How well do first-principles methods describe pyrite FeS2?

Highest zone-center phonon (calculated without LO-TO splitting): calculated: DFT-PBE 426.8 cm⁻¹; BLYP 391.9 cm⁻¹; PET-OMAD-S (machine-learned potential) 427.7 cm⁻¹; MACE-MPA-0 (machine-learned potential) 386.6 cm⁻¹; DFT (r2SCAN) 448 cm⁻¹; DFT-PBEsol 441.5 cm⁻¹; PET-OMat-S (machine-learned potential) 428.1 cm⁻¹ | measured: 430 cm⁻¹ (pyrite, cubic, single crystal, 300 K, micro-Raman)
Bulk modulus: calculated: DFT-PBEsol 182.7 GPa; r²SCAN+D4 161 GPa; OFR2 166 GPa; r²SCAN0 122 GPa; DFT-PBE 157 GPa; vdW-DF 132.7 GPa; DFT (LDA) 197 GPa; RPBE 143 GPa; revPBE 147 GPa; revTPSS 161 GPa; PET-OMAD-S (machine-learned potential) 168.4 GPa; hybrid DFT (HSE06) 132 GPa; r²SCAN+D3 162 GPa; PBE+D3 171 GPa | measured: 140 GPa (pyrite, 298 K); 143.7 GPa (pyrite, single crystal, 298 K, derived from single-crystal elastic constants); 142.7 GPa (295 K, Voigt-Reuss-Hill average of measured elastic constants); 143 GPa (pyrite, from measured single-crystal elastic constants)
Longitudinal speed of sound: calculated: DFT-PBE 8.19 km/s; BEEF-vdW 7.94 km/s; OFR2 8.35 km/s; revTPSS 8.27 km/s; rev-vdW-DF2 8.3 km/s; DFT (LDA) 8.74 km/s; AM05 8.56 km/s; revPBE+D3 8.49 km/s; DFT-PBEsol 8.551 km/s; BLYP 7.65 km/s; DFT (r2SCAN) 8.309 km/s; vdW-DF-cx 8.46 km/s; MS2 8.13 km/s; r²SCAN+D3 8.42 km/s | measured: 7.87 km/s (from the elastic moduli and density); 8000 m/s, or 8 km/s (pyrite, average velocity for the mineral); 7.9 km/s (pyrite, mean value for mineral)
Formation energy: calculated: BLYP -0.377 eV/atom; PET-OMat-S (machine-learned potential) -0.523 eV/atom; DFT (r2SCAN) -0.507 eV/atom; OFR2 -0.625 eV/atom; revTPSS -0.526 eV/atom; HSE06+D3 -0.601 eV/atom; DFT-PBEsol -0.708 eV/atom; MACE-MPA-0 (a learned potential that was trained on PBE), at its own relaxed structure and not DFT's -0.471 eV/atom; r²SCANh -0.452 eV/atom; DFT-PBE -0.52 eV/atom; hybrid DFT (HSE06) -0.434 eV/atom; PBE0 -0.445 eV/atom; DFT (LDA) -0.92 eV/atom; BEEF-vdW, with its ensemble's spread -0.422 eV/atom | measured: -171.5 kJ/mol, or -0.5925 eV/atom (formation enthalpy, pyrite, 298.15 K); -178.2 kJ/mol, or -0.6156 eV/atom (formation enthalpy, pyrite, 298.15 K); -178 kJ/mol, or -0.615 eV/atom (formation enthalpy, pyrite, 298 K); -177.8 kJ/mol, or -0.6143 eV/atom (formation enthalpy, pyrite, 298 K)
C11: calculated: DFT-PBEsol 455.6 GPa; r²SCAN+D4 421 GPa; DFT-PBE 399.6 GPa; DFT (LDA) 487 GPa; hybrid DFT (HSE06) 368 GPa; revPBE+D3 454 GPa; r²SCAN+rVV10 422 GPa; PET-MAD-S 1.6 (machine-learned potential) 362.9 GPa; rVV10 362 GPa; PBE0 367 GPa; revTPSS 417 GPa; HSEsol 422 GPa; vdW-DF 342.2 GPa; DFT (r2SCAN) 406.8 GPa | measured: 379.4 GPa (pyrite, single crystal, 298 K); 381.8 GPa (cubic, single crystal); 366 GPa (pyrite); 385.4 GPa (pyrite, single crystal, 301 K)
Debye temperature: calculated: OFR2 733 K; revTPSS 730 K; DFT (LDA) 773 K; HSEsol 761 K; r²SCAN0 717 K; revPBE 702 K; MS2 728 K; DFT-PBE 717 K; DFT (r2SCAN) 738 K; rev-vdW-DF2 727 K; hybrid DFT (HSE06) 727 K; PBE0 727 K; optB86b-vdW 728 K; RPBE 696 K | measured: 630 K (representative value)